{"formula": "InGaAl4N6", "sg": "Cm", "case": "S substituting for N (site 5 of 6), 16.7% S", "xc": "PBE+D2", "remark": "doubtful", "net μ_spin per cell [Bohr magnetons]": 0.091, "maximum local spin moment [Bohr magnetons]": 0.017}
{"formula": "tetragonal hafnia (100)", "case": "3.6 Å thick film", "xc": "r²SCAN", "calculated minimum vertical band gap [eV]": 4.511, "measured": "bulk HfO2 (monoclinic, P21/c): smallest direct gap 5.61 eV (powder, 300 K, diffuse reflectance)"}